{"formula": "C8H18N4O6", "sg": "P21/c", "case": "at 1 GPa", "xc": "r2SCAN+D3(BJ)", "remark": "doubtful", "electron effective mass [m_e]": 4.56}
{"formula": "PbS", "sg": "Amm2", "case": "+1.5% biaxial strain in the (001) plane, other dimensions held", "xc": "r2SCAN", "energy relative to the unstrained cell [meV/atom]": 1.343, "mean in-plane stress, positive in tension [GPa]": 0.503}
{"formula": "La3RhS2", "sg": "I4/mmm", "xc": "PBEsol", "shear modulus (Hill average) [GPa]": 35.26, "Young's modulus (Hill average) [GPa]": 92.15, "elastic constant C11 [GPa]": 109.0, "elastic constant C12 [GPa]": 72.46, "elastic constant C13 [GPa]": 47.96, "elastic constant C33 [GPa]": 163.8}
{"formula": "C4H10Cl2N10Zn", "sg": "C2/c", "case": "at 4 GPa", "xc": "HISS", "remark": "doubtful", "hole mass (harmonic mean over directions) [m_e]": 6.027}
{"formula": "Rb2FeF5", "sg": "P4/mmm", "case": "-3% uniaxial strain along [001]", "xc": "HSE06", "largest spin moment on one atom [μB]": 4.311, "energy relative to the unstrained cell [meV/atom]": 5.723, "uniaxial stress, positive in tension [GPa]": -3.079, "measured": "unstrained Rb2FeF5 (Pnma): ordered moment = 3.5 μB (for Fe, 0 K, neutron diffraction)"}
{"formula": "ordered GaAs0.8Sb0.2", "sg": "R-3m", "case": "on the lattice of In5As4Sb", "xc": "r2SCAN", "mean distance to the nearest neighbour [Å]": 2.648, "mean distance from the Ga site to its 6 nearest neighbours [Å]": 2.927}
{"formula": "Ti7Co", "sg": "Pm-3", "xc": "EAM (force field)", "volume [Å³/atom]": 17.2}
{"formula": "Ti2Ag3", "sg": "I4/mmm", "xc": "HSE06", "elastic constant C44 [GPa]": 53.17, "largest spin moment on one atom [μB]": 1.011}
{"formula": "PbCdSe2", "sg": "P3m1", "case": "at 6 GPa", "xc": "TM", "hole mass (harmonic mean over directions) [m_e]": 0.749}
{"formula": "Rb2CaBr2I2", "sg": "I4/mmm", "case": "on the lattice of Rb2CaCl2I2", "xc": "r2SCAN", "mean distance to the nearest neighbour [Å]": 3.081, "mean distance from the Br site to its 2 nearest neighbours [Å]": 2.692}
{"formula": "ScNiCr2O6", "sg": "R3", "xc": "BLYP", "remark": "not the ground state", "density of states within about 0.2 eV of the Fermi level [states/eV per atom]": 0.849, "spin polarisation near the Fermi level [%]": -5.42, "largest spin moment on one atom [μB]": 2.196}
{"formula": "WFe4", "sg": "I4/m", "xc": "r2SCAN+rVV10", "remark": "doubtful", "formation energy [eV/atom]": 0.59}
{"formula": "MnB", "sg": "Cmcm", "case": "-0.8% biaxial strain in the (010) plane", "xc": "PBEsol", "lattice constant a [Å]": 2.889, "lattice constant b [Å]": 7.569, "lattice constant c [Å]": 2.912, "density [g/cm³]": 6.857, "mean distance to the nearest neighbour [Å]": 1.959, "shortest distance from Mn to its first shell of neighbours [Å]": 2.125, "measured": "MnB (Cmcm): a = 3.01, b = 7.639, c = 2.942 Å (single crystal, single-crystal X-ray diffraction, on the paper's own axes); unstrained MnB (orthorhombic, Pnma): density = 6.36 g/cm³ (theoretical density)"}
{"formula": "C8H12N4", "sg": "P-1", "case": "-2.4% uniaxial strain along [001]", "xc": "HSE06+D3", "electron effective mass [m_e]": 2.78}
{"formula": "Mg4Sb2N", "sg": "I4/mmm", "xc": "PBEsol+D3(BJ)", "density of states within about 0.2 eV of the Fermi level [states/eV per atom]": 0.407}
{"formula": "Ti2FeCu9", "sg": "P4/mmm", "xc": "PBEsol", "density [g/cm³]": 8.107, "mean distance to the nearest neighbour [Å]": 2.565, "lattice constant a [Å]": 3.688, "lattice constant c [Å]": 10.90, "mean distance from the Cu site to its 12 nearest neighbours [Å]": 2.595}